ZrTa2C3 in C2/m was studied in GGA-PBEsol (remark: doubtful: it includes the strain energy of another functional's geometry), where its energy difference ΔE with respect to the Immm ordered configuration equals -9.171 meV/atom. Within vdW-DF, face-centered cubic Pd is found to have an incompressibility of 130 GPa. When it is measured, the bulk modulus is 182 GPa (293 K). Within LDA, TaSi₃C₂Ge₂ in P3m1 is found to have an average DOS within approximately ±0.2 eV of the Fermi level of 0.416 states/eV per atom. Within GGA-PBE, BaCu₃O₄ in Cmmm (+3% biaxial strain in the (001) plane, other dimensions held) is found to have an average DOS within approximately ±0.2 eV of the Fermi level of 0.407 states/eV per atom, an E_strained − E_unstrained of 28.71 meV/atom and a ⟨σ_∥⟩ (tension positive) of 9.141 GPa. Within r2SCAN+rVV10, fcc Re is found to have a V/N of 15 Å³/atom. In experiments on Re (P63/mmc), the volume is 14.71 Å³/atom (diffraction). Within rev-vdW-DF2, 2H-WTe₂ is found to have a Hill-averaged shear modulus G_H of 29.16 GPa, a VRH Young's modulus of 70.17 GPa, a C11 of 130.1 GPa, a C12 of 29.25 GPa and a C13 of 11.38 GPa. When WTe2 (Pmn21) is measured, the Young's modulus is 149.1 GPa (monolayer). GaAlSb2 in Cm was studied in PET-OMat-S+D3(BJ) (machine-learned potential) (remark: without LO-TO splitting), where its ω_max(Γ) equals 327 cm^-1. Within GGA-PBEsol, Y₄As₂S₃ in P-6m2 is found to have a volumetric mass density of 4.523 g cm⁻³, a mean nearest-neighbour (NN) spacing of 2.715 Å, a unit-cell parameter a of 8.172 Å, a unit cell dimension c of 3.820 Å and an average S-site bond length (4 nearest neighbors) of 2.644 Å. AgInSn in Cm (-1% biaxial strain in the (010) plane) was studied in GGA-PBE (remark: doubtful), where its largest Ag–ligand distance in the first coordination shell equals 3.130 Å. Within HSE03, an isolated sheet of BiSbSe₃ (remark: doubtful) is found to have an EA of 4.8 eV. Within GGA-PBEsol, In2GaAlO6 in P-6m2 (+1% biaxial strain in the (0001) plane) is found to have an ε_∞ (isotropic average) of 4.438. Within MACE-MPA-0+D3(BJ) (machine-learned potential), Bi₂Sb₂S₃Te₃ in Cm is found to have a formation enthalpy of -0.3 eV atom⁻¹. Within HSE06@PBE, CdB₂ZrO₆ in R-3 is found to have a calculated direct gap E_g,dir of 6.005 eV. HfSnO₄ in Cmmm (-0.5% uniaxial strain along [010]) was studied in PET-MAD-S 1.6 (machine-learned potential), where its V/N equals 12 Å³/atom. Within GGA-PBE, Sr₂HfZrO₆ in I4/m is found to have an average electron effective mass of 0.65 mₑ. W₃GeSi₅ in Cm (+3% shear strain between [001] and [010]) was studied in PET-MAD-S 1.6 (machine-learned potential), where its E_strained − E_unstrained equals 7.722 meV/atom and its shear stress component equals 6.155 GPa. Hf₂V₂GeSi in P4mm was studied in GGA-PBEsol, where its unit-cell parameter a equals 3.640 Å, its unit cell dimension c equals 7.156 Å, its volumetric mass density equals 9.800 g cm⁻³ and its mean nearest-neighbour (NN) spacing equals 2.588 Å. Within GGA-PBEsol, Ba₃ZrTi₂O₉ in Cmm2 (at 10 GPa) is found to have a V/N of 13 Å³/atom. Within r²SCAN, AsI₃ in R-3 (at 1 GPa) is found to have an average electron effective mass of 0.50 mₑ. In₅GaAsBi₅ in Pmm2 was studied in PBE+D3(BJ) (remark: doubtful: the average over energy may be far from the value at the Fermi level itself, and can even change the other way), where its average DOS within approximately ±0.4 eV of the Fermi level equals 0.334 states/eV per atom. Within SevenNet-l3i5 (machine-learned potential), YSc₄InN₆ in C2 is found to have a formation enthalpy of -1.5 eV atom⁻¹. Within GGA-PBEsol, RuMo3Si8 in Cmmm is found to have a calculated energy band gap of 0.0 eV. Within GGA-PBEsol, Tc₂Al in I4/mmm (-0.75% uniaxial strain along [001]) (remark: without LO-TO splitting) is found to have an ω_max(Γ) of 349 cm^-1. CrTiN₂ in P4/mmm (+1.2% uniaxial strain along [001]) was studied in r²SCAN, where its magnetic moment per atom equals 0.6 μB per atom. In₄AlPAs₄ in Cm (-3% biaxial strain in the (010) plane) was studied in PET-OMAD-S (machine-learned potential), where its V/N equals 25 Å³/atom. InGaAlN3 in Cmc21 (at 2.5 GPa) was studied in GGA-PBEsol, where its largest Al–ligand distance in the first coordination shell equals 1.908 Å and its ΔV/V_0 equals -1.397 %. Within LDA, TiO₂ in P4₂/mnm (on the lattice of SnO2) is found to have a C44 of 90.30 GPa, a Poisson's ratio (Voigt–Reuss–Hill average) of 0.179, a speed of sound (longitudinal, polycrystalline) of 7.481 km/s, a transverse elastic wave velocity in the polycrystal of 4.678 km/s and a Debye temperature derived from elastic moduli of 671.5 K. Measurements on unstrained TiO2 (P42/mnm) find a C44 of 123.8 GPa (single crystal, 300 K) and a Poisson's ratio of 0.28 (296 K, purity 99.6%, sample density 4.01 g/cm3). Measurements on unstrained TiO2 (rutile, P42/mnm) find a longitudinal speed of sound of 9.21 km/s, a transverse speed of sound of 5.15 km/s (polycrystal) and a Debye temperature of 778 K (295 K, calorimetric, specific heat). B4N2AsP in P1 (+2% uniaxial strain along [001]) was studied in GFN1-xTB (tight binding), where its average DOS within approximately ±0.2 eV of the Fermi level equals 0.217 states/eV per atom, its E_strained − E_unstrained equals 2.283 meV/atom and its uniaxial stress (tension positive) equals 3.700 GPa. Re₂SSeTe₂ in P3m1 was studied in TPSS (remark: doubtful: it includes the strain energy of another functional's geometry), where its formation enthalpy equals 0.1 eV atom⁻¹. InGaAl2N4 in Pm was studied in r²SCAN, where its average electron effective mass equals 0.21 mₑ. Cd₂SSe in P3m1 was studied in PBE+D3, where its V/N equals 27 Å³/atom. Within PET-MAD-S 1.6 (machine-learned potential), Ba₃Hf₃Al₂ in P-4m2 is found to have a V/N of 30 Å³/atom.